Ba2ZnN2 (I4/mmm): theory against experiment

Volume
- calculated, GGA-PBEsol: 21.91 Å³/atom
- calculated, SevenNet-0 (machine-learned potential): 23.21 Å³/atom
- calculated, GGA-PBE: 22.85 Å³/atom
- calculated, DFT-LDA: 21.14 Å³/atom
- calculated, PET-OMAD-S (machine-learned potential): 21.89 Å³/atom
- calculated, B3LYP: 23.45 Å³/atom
- calculated, r²SCANh: 22.43 Å³/atom
- calculated, r²SCAN: 22.5 Å³/atom
- calculated, HSE: 22.49 Å³/atom
- calculated, r²SCAN+rVV10: 22.13 Å³/atom
- calculated, rev-vdW-DF2: 22.25 Å³/atom
- calculated, PBE+D4: 22.21 Å³/atom
- calculated, MACE-MPA-0 (machine-learned potential): 22.93 Å³/atom
- calculated, TPSS: 22.51 Å³/atom
- expt.: 22.51 Å³/atom (diffraction)

Lattice constant c
- calculated, GGA-PBEsol: 12.81 Å
- calculated, r²SCAN: 12.94 Å
- calculated, GGA-PBE: 12.96 Å
- expt.: 13.055 Å (diffraction)

Lattice constant a
- calculated, GGA-PBE: 4.2 Å
- calculated, GGA-PBEsol: 4.124 Å
- calculated, r²SCAN: 4.171 Å
- expt.: 4.152 Å (diffraction)